Computed values

DFT (PBE) run on HfPtSi2 (Pmc21), -2.4% (010) biaxial strain finished: average volume per atom = 16.2 Å^3/atom
SevenNet-l3i5 (machine-learned potential) run on Al2AsN (Cm), -1% (010) biaxial strain finished: average volume per atom = 15.7 Å^3/atom
DFT (PBEsol) run on rutile TiO2 (P42/mnm) finished: average volume per atom = 10.3 Å^3/atom; vs experimental value: volume 10.39 Å³/atom (300 K, diffraction)
MACE-MPA-0 (machine-learned potential) run on Cd6Se5Te (R3), uniaxial [0001] strain of +1% finished: average volume per atom = 31.4 Å^3/atom
DFT (PBE) run on MgAl2HfO6 (Pmma), 33% unlike-species pairs, Pmma ordering finished: average volume per atom = 9.7 Å^3/atom
DFT (PBEsol) run on Y2Fe2AlSb (Amm2) finished: average volume per atom = 19.3 Å^3/atom
PET-OMat-S (machine-learned potential) run on In4N3As (Pmm2), P = 20 GPa finished: average volume per atom = 16.1 Å^3/atom
PET-OMAD-S (machine-learned potential) run on NiCdO4 (Imma), at 9 GPa finished: average volume per atom = 11.9 Å^3/atom
PW91 run on Sc2InGaO6 (R3), +0.5% (0001) biaxial strain finished: average volume per atom = 11.9 Å^3/atom
PET-OMAD-S+D3(BJ) (machine-learned potential) run on InGaO3 (R-3), +3.6% (0001) biaxial strain finished: average volume per atom = 11.5 Å^3/atom; vs experimental value: unstrained InGaO3 (P63/mmc): volume 11.42 Å³/atom (diffraction)
PET-OMat-S (machine-learned potential) run on Ta2NbTiN4 (P3m1), +0.5% (0001) biaxial strain finished: average volume per atom = 10.6 Å^3/atom
DFT (PBEsol) run on CrMnO4 (P21/m), uniaxial [001] strain of -1.6% finished: average volume per atom = 10.1 Å^3/atom; vs experimental value: unstrained CrMnO4 (Cmcm): volume 12.84 Å³/atom (298 K, diffraction)
PET-MAD-S 1.6+D3(BJ) (machine-learned potential) run on KYS2 (R-3m) finished: average volume per atom = 25.4 Å^3/atom; vs experimental value: volume 25.54 Å³/atom (293 K, diffraction)
DFT (r2SCAN) run on In2AlBP4 (Cm) finished: average volume per atom = 20.5 Å^3/atom
DFT (PBEsol) run on TlAlNP (R3m) finished: average volume per atom = 17.1 Å^3/atom
MACE-MPA-0 (machine-learned potential) run on HfTa2MoC4 (R3m) finished: average volume per atom = 11.3 Å^3/atom
PBE+D3(BJ) run on LiOH (Cmcm) finished: average volume per atom = 7.4 Å^3/atom; vs experimental value: LiOH (P4/nmm): volume 9.08 Å³/atom (diffraction)
DFT (PBEsol) run on W2RuFe3 (Ama2), +0.5% (010) biaxial strain finished: average volume per atom = 12.6 Å^3/atom
DFT (PBEsol) run on BiRuO3 (R3c) finished: average volume per atom = 11.8 Å^3/atom
DFT (PBE) run on Ti4CoNiCu2 (P4mm), +3.6% (110) biaxial strain finished: average volume per atom = 14.6 Å^3/atom
CHGNet 0.3.0 (machine-learned potential) run on Li2MnO2F (Cc), +2% (001) biaxial strain finished: average volume per atom = 9.6 Å^3/atom
GFN1-xTB (tight binding) run on BC8 Ge finished: average volume per atom = 22.6 Å^3/atom; vs experimental value: Ge (Fd-3m): volume 22.63 Å³/atom (diffraction)
DFT (PBE) run on rock-salt RbBr finished: average volume per atom = 43.2 Å^3/atom; vs experimental value: volume 40.65 Å³/atom (diffraction)
DFT (PBEsol) run on Na4PbO4 (P-1) finished: average volume per atom = 15.6 Å^3/atom